[DFT-PBE] ZnAs (Pbca), +2.4% uniaxial strain along [010]: average volume per atom = 20.3 Å³ per atom; vs measured: unstrained ZnAs (Pbca): volume = 19.49 Å³/atom (300 K, diffraction)
[MACE-MPA-0 (machine-learned potential)] SrZrO3 (I4/mcm, #140), cell parameters taken from SrTiO3 (remark: without LO-TO splitting): highest optical phonon frequency at Γ = 992 cm-1
[SevenNet-l3i5+D3(BJ) (machine-learned potential)] HfZr4O10 (I4/mmm): average volume per atom = 11.1 Å³ per atom
[DFT-PBE] SnSiGe (Cm), -0.8% biaxial strain in the (100) plane: total energy per atom referenced to zero strain = 1.357 meV/atom, ⟨σ_∥⟩ (tension positive) = -1.038 GPa